Calculated properties

crystal & space group & system & method & remark & result & lab value \\
\hline
Ru1 Ta1 Ti1 W1 & No. 216 & - & DFT (PBE) & - & computed electronic band gap 0.00 eV & - \\
Hf1 N4 Nb2 Zr1 & No. 65 & - & DFT (PBE) & doubtful: it includes the strain energy of another functional's geometry & ΔHf -1.37 eV/atom & - \\
Li3Sb & Fm-3m & +0.8% uniaxial strain along [110] & DFT (PBE) & - & cell volume per atom 17.8 Å³/atom & unstrained Li3Sb (Fm-3m): volume = 17.64 Å³/atom (diffraction) \\
fluorite-type PbF2 & - & - & optB88-vdW & - & cell volume per atom 17.9 Å³/atom & volume = 17.38 Å³/atom (diffraction) \\
purple plague (AuAl2) & Fm-3m & - & PET-OMAD-S (machine-learned potential) & - & cell volume per atom 18.0 Å³/atom & volume = 18.00 Å³/atom (diffraction) \\
antifluorite Li2Te & - & +2.4% [111] uniaxial strain, lateral dimensions fixed & HSE06 hybrid DFT & - & computed electronic band gap 3.74 eV & - \\
Ge2 Si2 Ta1 Ti1 & No. 22 & - & DFT (PBEsol) & - & computed electronic band gap 0.00 eV & - \\
rock-salt HfN & Fm-3m & - & PW91 & - & D(E) averaged from about 0.2 eV below to about 0.2 eV above EF 0.311 states/eV per atom; average Fermi velocity 10.74 10⁵ m/s & - \\
Cu1 In1 & No. 129 & - & DFT (PBEsol) & - & crystallographic density Dx 8.432 g cm⁻³; nearest-neighbor distance averaged over all atoms 2.641 angstrom; lattice constant a 3.100 angstrom; c-axis lattice parameter 7.309 angstrom; ⟨d⟩ from the In site to its 14 NNs 3.182 angstrom & - \\
Pt2Si & I4/mmm & - & DFT (PBEsol) & - & D(E) averaged from about 0.2 eV below to about 0.2 eV above EF 0.249 states/eV per atom; average Fermi velocity 10.50 10⁵ m/s; Drude plasma energy ħω_p averaged over directions 7.252 eV; ωp (basal plane) 6.052 eV; Drude plasma frequency for light polarized along c 9.193 eV; product of resistivity and electron mean free path, averaged over directions 10.81 10⁻¹⁶ Ω m² & - \\
delafossite ScCuO2 & No. 166 & - & DFT (PBEsol) & - & electron effective mass 0.66 m0 & - \\
L1₁-ordered PtCu & - & [0001] axis strained uniaxially by +1.5% & DFT (PBE) & doubtful & D(E) averaged from about 0.2 eV below to about 0.2 eV above EF 0.433 states/eV per atom; tension-positive uniaxial stress 3.439 GPa & - \\
F1 Sb1 Sr1 Zn1 & No. 129 & - & DFT (PBEsol) & - & computed electronic band gap 0.00 eV & - \\
Au3 Pb1 & No. 221 & lattice fixed to that of Pd3Pb & vdW-DF & doubtful & average Fermi velocity 9.271 10⁵ m/s & - \\
AlB2-type YB2 & P6/mmm & at 8 GPa & DFT (PBEsol) & - & elastic-constant Debye temperature TD 835.5 K & - \\
low cristobalite (SiO2) & - & - & DFT-LDA & - & computed minimum direct energy gap 5.580 eV & SiO2 (P42/mnm): optical gap = 8.75 eV (single crystal, 290 K, optical absorption threshold) \\